Simulation summary

Task: estimate the HSE06+D3(BJ) result for C20H20F6O4PS12 in P-1, no. 2 (under 1.5 GPa pressure).
Answer: volume per atom 11 Å^3/atom
Experimentally, C20H20F6O4PS12 (P-1) at ambient pressure has a volume of 12.20 Å³/atom (293 K, diffraction).

Task: estimate the DFT-r2SCAN result for indium bismuthide (InBi) in C2/m, no. 12.
Answer: DOS within ~0.4 eV of EF 0.407 states/eV per atom

Task: estimate the DFT (LDA) result for RbTiBr3 in P63/mmc, no. 194.
Answer: volume per atom 27 Å^3/atom

Q: What does GLLB-SC give for magnesium telluride (MgTe) in F-43m, no. 216 (under 1.5 GPa pressure)?
A: The mh* (harmonic average over directions) is 0.495 m_e.

Q: What does r2SCAN+D3(BJ) give for ZrSeHBr in R3m?
A: The calculated minimum direct band gap is 2.235 eV.

Task: estimate the AM05 result for K2In2S3Te in C2.
Answer: enthalpy of formation -0.9 eV per atom

Task: estimate the HSE03 result for Rb2KRuF6 in Fm-3m.
Answer: largest single-site spin moment (m_max) 0.868 μB

Q: What does SCAN+rVV10 give for Pd8Cd in I4/mmm, no. 139?
A: The DOS within ~0.2 eV of EF is 1.287 states/eV per atom.